First-principles data

According to GGA-PBE, the (100) facet of orthorhombic Al5NP4 (space group Imm2) (7.5 Å thick) has a computed band gap of 1.51 eV.
At the HSE06@PBE level, monoclinic AlAsN2O (space group Cc) shows a computed band gap of 4.81 eV.
According to HSE, monoclinic CdZn4Te5 (space group Cm) has a computed band gap of 1.87 eV.
According to HSE06+D3(BJ), orthorhombic Zn3CdSe2STe (space group Pmm2) has a computed band gap of 1.87 eV.
At the HSE level, the (010) facet of orthorhombic MgCdZn2O4 (space group Amm2) (8.0 Å thick) shows a computed band gap of 0.62 eV.
At the HSE06@PBE level, Ga4AlPAs4 (space group Cm) shows a computed band gap of 1.81 eV.
According to GGA-PBEsol, cubic lanthanum aluminum oxide (space group Pm-3m) has a computed band gap of 3.18 eV. In experiments on LaAlO3 (R-3c), the band gap is 5.6 eV (single crystal, optical measurement).
According to HSE06@PBE, the (11-20) facet of rhombohedral PbSnSSe (space group R3m) (8.5 Å thick) has a computed band gap of 1.51 eV.
According to vdW-DF2, the (11-20) facet of rhombohedral copper chromium diselenide (space group R3m) (7.4 Å thick) has a computed band gap of 0.00 eV.
According to HSE, a freestanding sheet of HfSn3S6Se2 has a computed band gap of 1.28 eV.
At the GGA-PBE level, hexagonal BaAlSi (space group P-6m2) shows a computed band gap of 0.00 eV.
According to GGA-PBEsol, the (11-20) facet of trigonal AuCuSn2 (space group P-3m1) (4.2 Å thick) has a computed band gap of 0.00 eV.
At the r²SCANh level, monoclinic Li2VO3 (space group Cc) shows a computed band gap of 1.25 eV.
According to PBE0@PBE, the (0001) surface of hexagonal Li3Sb (space group P63/mmc) (12.5 Å film) has a computed band gap of 1.99 eV. As measured, bulk Li3Sb (α, Na3As type, P63/mmc) has a band gap of 1.0 eV (thermal gap, approximate).
According to HSE06@PBE, the (11-20) facet of CuPt-ordered GaAlAs2 (4.1 Å thick) has a computed band gap of 2.42 eV.
At the PBE0@PBE level, a sheet of 2H-SnS2 (space group P-3m1) (1 layer) shows a computed band gap of 3.00 eV. In the lab, SnS2 (P-3m1) shows a band gap of 2.27 eV (monolayer).
According to GGA-PBE, monoclinic SiGeN2O (space group Cc) has a computed band gap of 3.66 eV.
According to HSE, BaCdPF (space group P4/nmm) has a computed band gap of 1.91 eV.
According to HSE, the (010) facet of monoclinic GaAl3PSb3 (space group Cm) (4.2 Å thick) has a computed band gap of 2.13 eV.
At the revPBE+D3 level, the (010) surface of GeSiO4 (space group P21/c) (4.4 Å film) shows a computed band gap of 3.08 eV.
At the GGA-PBE level, rhombohedral Pb2SSe (space group R-3m) shows a computed band gap of 0.46 eV. When PbS0.5Se0.5 (alloy, Fm-3m) is measured, the band gap is 0.33 eV (300 K).
According to r²SCAN+rVV10, the (11-20) facet of rhombohedral PbCdTe2 (space group R-3m) (6.7 Å thick) has a computed band gap of 0.32 eV.
At the HSE level, the (11-20) facet of trigonal CaMgTe2 (space group P3m1) (9.5 Å thick) shows a computed band gap of 3.33 eV.
At the GGA-PBEsol level, half-Heusler ZrPdSn shows a computed band gap of 0.50 eV.